Formula & Symmetry & Case & Functional & Remark & Net moment [μB per atom] & experiment \\
\hline
Ni$_4$Fe & I4/m & - & BLYP & - & 1.02 & Fe0.2Ni0.8 (alloy, Fm-3m): saturation moment per atom 1.06 μB (magnetization below 5 K) \\
Fe2CoGe & F-43m & - & LAK & - & 1.60 & saturation moment per atom 1.35 μB (polycrystal, 5 K, SQUID magnetometry at 5 T) \\
Gd2VAsO8 & I-4m2 & 1 + 1 superlattice & DFT (PBEsol) & - & 1.17 & - \\
ZnAuPtNi & P4/mmm & superlattice period 2 + 2 & v2-sregTM & - & 0.15 & - \\
L21 Co$_2$MnGe & - & - & DFT (r2SCAN) & - & 1.26 & saturation moment per atom 1.232 μB \\
Pt$_2$FeV & P4/mmm & - & rMS-RPBEl & doubtful & 0.24 & - \\
NdPt$_2$Si$_2$ & I4/mmm, tetragonal & - & DFT (LDA) & - & 0.68 & - \\
Zr2CuRh & Cmmm & 2 + 2 superlattice & BEEF-vdW & doubtful & 0.04 & - \\
CuSrBaO$_3$ & Pmmn & superlattice period 2 + 2 & DFT (PBEsol) & doubtful & 0.03 & - \\
Fe$_3$Mn$_3$Ge$_2$ & Pmmm & superlattice period 1 + 1 & DFT (PBEsol) & doubtful & 0.63 & - \\
Ir3Co & I4/mmm & - & vdW-DF-cx & - & 0.22 & - \\
Cd$_2$Pd$_3$Ni$_3$ & P-6m2 & superlattice period 1 + 1 & HSE03 & - & 0.38 & - \\
VZn$_2$Se$_4$ & I-4 & - & optB88-vdW & - & 0.14 & - \\
NiCoWMo & P4/mmm & superlattice period 2 + 2 & DFT (PBEsol) & - & 0.10 & - \\
Al$_2$IrCo & P4/mmm & superlattice period 4 + 4 & hybrid DFT (HSE06) & - & 0.16 & - \\
Ni$_5$Cu$_5$Mn$_2$ & Pmc2$_1$ & superlattice period 2 + 2 & DFT (r2SCAN) & - & 0.84 & - \\
Zr2Mn2Zn6CuHg & R3m & 1 + 1 superlattice & AM05 & - & 0.25 & - \\
GaAl$_2$Mn & P6$_3$/mmc & - & DFT (PBEsol) & - & 0.28 & - \\
BaEuZn4Si3Ge & Cm & 2 + 2 superlattice & DFT (PBEsol) & - & 0.69 & - \\
NaCuMnTeSe & P3m1 & 1 + 1 superlattice & BEEF-vdW & - & 1.00 & - \\
Gd$_2$RbKSe$_2$S$_2$ & P2/m & superlattice period 1 + 1 & hybrid DFT (HSE06) & - & 1.75 & - \\
Fe$_7$ZrHf & C2/m & superlattice period 2 + 2 & DFT (r2SCAN) & - & 1.67 & - \\
NiCo & P4/nmm & superlattice period 2 + 2 & LDA (VWN) & - & 1.08 & NiCo (Fm-3m): saturation moment per atom 1.2 μB (extrapolated to 0 K and infinite field, magnetic induction) \\
Co$_2$IrMo & Amm2 & - & DFT (PBEsol) & - & 0.17 & - \\
Co2Ni2SnSi & Pmc21 & 1 + 1 superlattice & DFT (r2SCAN) & - & 0.43 & - \\
Al$_3$Ni$_2$CoPt$_2$ & R3m & - & hybrid DFT (HSE06) & - & 0.33 & - \\
Ni$_3$CoSe$_2$S$_2$ & P-42m & superlattice period 2 + 2 & MGGAC & - & 0.15 & - \\
Mn$_2$La & Fd-3m & - & SOGGA & not the ground state & 1.33 & - \\
MnMgSe$_2$ & P4/nmm & superlattice period 4 + 4 & HISS & not the ground state & 1.25 & - \\
Co$_2$Mn$_2$SiGe & P-3m1 & superlattice period 2 + 2 & DFT (LDA) & - & 0.78 & - \\
Ga$_4$Au$_2$ReFe & P2/m & superlattice period 2 + 2 & HISS & - & 0.31 & - \\
Pt$_6$CoFe & Fm-3m & superlattice period 1 + 1 & hybrid DFT (HSE06) & - & 1.04 & - \\